First-principles data

Formula & Space group & Case & Method & Remark & Result & experimental value \\
\hline
Zn$_{2}$AuCa & R3m & - & PET-MAD-S 1.6 (machine-learned potential) & - & C44 18.25 GPa; ν$_{H}$ 0.306; v$_{L}$ (polycrystal) 3.347 km s⁻¹; polycrystalline shear wave velocity 1.769 km s⁻¹; θ$_{D}$ from elastic constants 213.7 K & - \\
ZrYC$_{2}$ & P4/mmm & - & MACE-MPA-0 (machine-learned potential) & - & Voigt–Reuss–Hill shear modulus 105.8 GPa; E$_{Hill}$ 261.1 GPa; C11 309.9 GPa; C12 94.35 GPa; C13 89.75 GPa; C33 305.9 GPa & - \\
4H-silicon carbide & - & starting from the P63mc structure & GFN1-xTB (tight binding) & - & mean atomic volume 11 A^3/atom & SiC (R3m): volume 10.33 Å³/atom (diffraction) \\
HgCd2Te3 & Pmn21 & - & HSE12s & - & theoretical band gap E$_{g}$ 1.0 eV & - \\
Ga$_{2}$InAsSb$_{2}$ & P3m1 & -3% isotropic strain within the (10-10) plane & PBEsol & - & mean atomic volume 28 A^3/atom & - \\
InHf$_{2}$B$_{2}$ & Cmmm & - & PBEsol & - & v$_{L}$ (polycrystal) 4.581 km s⁻¹; polycrystalline shear wave velocity 2.737 km s⁻¹; θ$_{D}$ from elastic constants 370.2 K & - \\
Al$_{2}$GaN$_{3}$ & P3m1 & +1% isotropic strain within the (0001) plane & mBJ & - & theoretical minimum direct band gap 3.970 eV & Al2GaN3 (alloy, P63mc): band gap 4.87 eV (film, optical transmittance and reflectance) \\
CrV$_{4}$ & R-3m & under +1.5% shear between [11-20] and [0001] & mTASK & - & density of states within about 0.2 eV of the Fermi energy 1.241 states/eV per atom & - \\
RuCuAg$_{2}$ & P4mm & - & HSE06 & - & bulk modulus B 141 GPa & - \\
PbSnCd$_{2}$Ge$_{2}$P$_{2}$As$_{2}$ & P1 & +0.8% isotropic strain within the (100) plane & PBEsol & - & density of states within about 0.2 eV of the Fermi energy 0.133 states/eV per atom; energy relative to the unstrained structure 0.811 meV atom⁻¹; mean biaxial stress (tension positive) 0.669 GPa & - \\
Au2ZnGeTe2Se2 & P1 & - & PBEsol & - & bulk modulus B 25 GPa & - \\
ZrAs$_{2}$O$_{6}$F$_{2}$ & P-3m1 & under 6 GPa pressure & GW (G₀W₀@HSE06) & - & theoretical minimum direct band gap 6.982 eV & - \\
ZnAg$_{2}$AsS$_{4}$ & I-42m & - & r2SCAN & - & crystallographic density D$_{x}$ 4.531 g/cm³; mean NN distance 2.396 Å; a-axis lattice constant 5.426 Å; lattice parameter c 12.06 Å; average distance from the Ag site to its 4 nearest neighbors 2.534 Å & - \\
titanium monosilicide & P4/mmm & - & HSE06 & doubtful & density of states within about 0.2 eV of the Fermi energy 0.358 states/eV per atom & - \\
Tl$_{2}$O$_{2}$ClI & Pmm2 & - & rVV10 & - & theoretical band gap E$_{g}$ 0.0 eV & - \\
CoMn$_{2}$Ge & F-43m & -0.75% uniaxial deformation along [001] & PBEsol & doubtful & density of states within about 0.2 eV of the Fermi energy 0.827 states/eV per atom; mean carrier speed at the Fermi energy 1.244 10⁵ m/s; electron spin polarization in an energy window around E$_{F}$ 97.36 %; largest atomic spin magnetic moment 2.634 μ_B; energy relative to the unstrained structure 0.217 meV atom⁻¹; σ (uniaxial, tension positive) -0.917 GPa & - \\